{"formula": "ordered Ga0.5Al0.5P", "sg": "Cm", "case": "Cm atomic arrangement with 50% mixed pairs", "xc": "GFN1-xTB (tight binding)", "energy relative to the Cm order with 44% unlike pairs [meV/atom]": -2.141}
{"formula": "ordered In0.25Ga0.25Al0.5Sb", "sg": "Pm", "case": "-0.5% axial strain in the [001] direction", "xc": "PBEsol", "remark": "doubtful: the gap is so narrow that the bands may be inverted", "mean electron effective mass [m_e]": 0.04}
{"formula": "InScAl2N4", "sg": "P3m1", "case": "+2% biaxial strain in the (10-10) plane, other dimensions held", "xc": "PBE", "hole mass (harmonic mean over directions) [m_e]": 0.765, "energy relative to the unstrained cell [meV/atom]": 10.88, "mean in-plane stress, positive in tension [GPa]": 6.666}
{"formula": "B2 nickel monoaluminide", "xc": "LAK", "density of states within about 0.2 eV of the Fermi level [states/eV per atom]": 0.430, "mean Fermi velocity [10⁵ m/s]": 7.070}
{"formula": "ordered ZnSe0.5Te0.5", "sg": "P3m1", "xc": "LDA", "lowest optical phonon at the zone centre (negative if imaginary) [cm⁻¹]": 43.69}
{"formula": "Zr2W3Hf3C4", "sg": "P3m1", "xc": "PET-MAD-S 1.6 (machine-learned potential)", "volume [Å³/atom]": 14.8}
{"formula": "Fe4NbSc", "sg": "P-6m2", "xc": "revPBE", "net magnetic moment [μB/atom]": 0.99, "experimental value": "Sc0.5Nb0.5Fe2 (alloy, P63/mmc): saturation moment per atom 0.1433 μB (4 K, magnetometry)"}
{"formula": "PtAgCu4", "sg": "Pm", "case": "+0.5% biaxial strain in the (001) plane", "xc": "MACE-MPA-0 (machine-learned potential)", "energy relative to the unstrained cell [meV/atom]": 0.526, "mean in-plane stress, positive in tension [GPa]": 1.214}
{"formula": "HfTiCrN3", "sg": "P3m1", "case": "+2.4% axial strain in the [0001] direction", "xc": "SevenNet-l3i5 (machine-learned potential)", "volume [Å³/atom]": 10.1}
{"formula": "ordered Cd0.75Hg0.25S", "sg": "P3m1", "case": "-1% axial strain in the [11-20] direction", "xc": "Stillinger-Weber (force field)", "volume [Å³/atom]": 24.8}
{"formula": "scheelite-type NaO4I", "case": "(001) plane strained biaxially by +3%, remaining dimensions unchanged", "xc": "PBE", "mean electron effective mass [m_e]": 0.58}
{"formula": "CdGe2Br6", "sg": "P-3m1", "xc": "rVV10", "remark": "without LO-TO splitting", "highest zone-center phonon frequency [cm-1]": 204}
{"formula": "forsterite (magnesium orthosilicate)", "sg": "Pnma", "case": "+1.5% axial strain in the [100] direction", "xc": "PBE", "volume [Å³/atom]": 10.8, "experimental value": "unstrained Mg2SiO4 (Pnma): volume 10.34 Å³/atom (296 K, diffraction)"}
{"formula": "titanium (Ti)", "sg": "Im-3m", "xc": "PBE", "density of states within about 0.2 eV of the Fermi level [states/eV per atom]": 2.287, "mean Fermi velocity [10⁵ m/s]": 2.991}
{"formula": "fluorite-type nickel disilicide", "case": "-2% axial strain in the [001] direction", "xc": "GFN1-xTB (tight binding)", "lowest optical phonon at the zone centre (negative if imaginary) [cm⁻¹]": 168.2}
{"formula": "NbTa2VN4", "sg": "P3m1", "case": "at a pressure of 6 GPa", "xc": "r2SCAN", "change in volume [%]": -2.316}
{"formula": "ordered Ga0.6Al0.4Sb", "sg": "Imm2", "xc": "PBE+D3+SOC", "hole mass (harmonic mean over directions) [m_e]": 0.069}
{"formula": "Ni2Pd3PtSi3", "sg": "Amm2", "case": "+1% axial strain in the [001] direction", "xc": "PBEsol", "volume [Å³/atom]": 13.0}
{"formula": "Ni2NBr", "sg": "P3m1", "xc": "PBE", "volume [Å³/atom]": 14.6}
{"formula": "ordered Hf0.5Zr0.5SiO4", "sg": "I-4m2", "case": "(001) plane strained biaxially by +3%, remaining dimensions unchanged", "xc": "PBE0@PBE", "calculated smallest direct gap [eV]": 7.862}
{"formula": "Mg2Cd2Se3Te", "sg": "P3m1", "case": "+3.6% biaxial strain in the (0001) plane, other dimensions held", "xc": "PBE", "remark": "without LO-TO splitting", "highest zone-center phonon frequency [cm-1]": 274}
{"formula": "Ce2SbO2", "sg": "I4/mmm", "xc": "SevenNet-0 (machine-learned potential)", "volume [Å³/atom]": 20.4, "experimental value": "volume 22.05 Å³/atom (diffraction)"}
{"formula": "CsLiTa2O6", "sg": "P4/mmm", "xc": "SevenNet-l3i5 (machine-learned potential)", "lowest optical phonon at the zone centre (negative if imaginary) [cm⁻¹]": -218.0}
{"formula": "In2CuAg", "sg": "P3m1", "xc": "PBEsol", "remark": "without LO-TO splitting", "highest zone-center phonon frequency [cm-1]": 194}